formula, symmetry, system, method, result, lab value
cubic NaAlCr4O8, "F-43m, #216", -, r2SCAN+U, E_f -2.48 eV per atom, -
AlTaO4, Pbcn, temperature: 300, HSE, "κL along c at 300 K (HSE06, phonon BTE) 12.38 W/(m·K)", "AlTaO4 (C2/m): thermal conductivity = 3.9 W/(m K) (polycrystal, 94.5% dense, 298 K, laser flash with DSC heat capacity)"
cubic Nb6NiIn, "Pm-3, #200", -, r²SCAN, net magnetization 0.23 μ_B/atom, -
orthorhombic Fe3Sb, "Pmmn, #59", -, r²SCAN, modulus of rigidity (G) 27 GPa; elastic modulus 67 GPa, -